Simulation summary

When Li2AuSn (F-43m) (biaxial ε∥ = +2.4%, (111) plane) is calculated with r²SCAN, the electronic density of states near the Fermi level (within about 0.2 eV) is 0.254 states/eV per atom, the Fermi-surface average of vF is 10.46 10⁵ m/s, the strain energy is 9.100 meV atom⁻¹ and the average in-plane stress (tensile positive) is 3.476 GPa.

When Hf4NbN5 (I4/mmm) (+2.4% biaxial strain in the (100) plane, other dimensions held) is calculated with GGA-PBE (remark: doubtful), the electronic density of states near the Fermi level (within about 0.2 eV) is 0.355 states/eV per atom.

When PtCuAsS2 (Cmc21) (+2.4% uniaxial strain along [010]) is calculated with r²SCAN (remark: doubtful), the electronic density of states near the Fermi level (within about 0.2 eV) is 0.077 states/eV per atom.

We ran DFT-LDA on Co2TlS2 (I4/mmm) and found that its electronic density of states near the Fermi level (within about 0.2 eV) is 0.799 states/eV per atom, its spin polarisation in the vicinity of the Fermi level is 9.90 % and its largest local spin magnetic moment μ_spin is 0.617 μB. In experiments on it, the ordered moment is 0.82 μB (for Co, saturated moment per Co).

We ran GGA-PBE on Ta2Mo3CN4 (P3m1) (using the Ta2V3CN4 cell parameters) and found that its electronic density of states near the Fermi level (within about 0.2 eV) is 0.382 states/eV per atom.

We ran DFT-LDA on TiSnTe4 (P2/m) (at a pressure of 4 GPa) and found that its electronic density of states near the Fermi level (within about 0.2 eV) is 0.503 states/eV per atom.

We ran SCAN on NbWO4 (I-4m2) and found that its electronic density of states near the Fermi level (within about 0.2 eV) is 0.219 states/eV per atom.

We ran GGA-PBE on purple plague (AuAl2) and found that its electronic density of states near the Fermi level (within about 0.2 eV) is 0.306 states/eV per atom and its Fermi-surface average of vF is 10.88 10⁵ m/s.

We ran r²SCAN on NbTa2 (P-3m1) and found that its electronic density of states near the Fermi level (within about 0.2 eV) is 1.231 states/eV per atom and its Fermi-surface average of vF is 4.124 10⁵ m/s.

When rocksalt HfN (biaxial ε∥ = -2.4%, (001) plane) is calculated with r²SCAN, the electronic density of states near the Fermi level (within about 0.2 eV) is 0.285 states/eV per atom, the Fermi-surface average of vF is 11.30 10⁵ m/s, the strain energy is 31.12 meV atom⁻¹ and the average in-plane stress (tensile positive) is -19.13 GPa.

We ran DFT-LDA on Ag2Cu3Se4 (P-43m) (+1.6% biaxial (001) strain at constant perpendicular cell length) (remark: doubtful) and found that its electronic density of states near the Fermi level (within about 0.2 eV) is 0.761 states/eV per atom.

When TaNbC2 (P4/mmm) is calculated with GGA-PBEsol, the electronic density of states near the Fermi level (within about 0.2 eV) is 0.330 states/eV per atom, the Fermi-surface average of vF is 8.756 10⁵ m/s, the shear modulus (VRH average) is 226.6 GPa, the E_VRH is 554.3 GPa, the elastic stiffness coefficient c11 is 623.1 GPa and the elastic stiffness coefficient c12 is 243.3 GPa.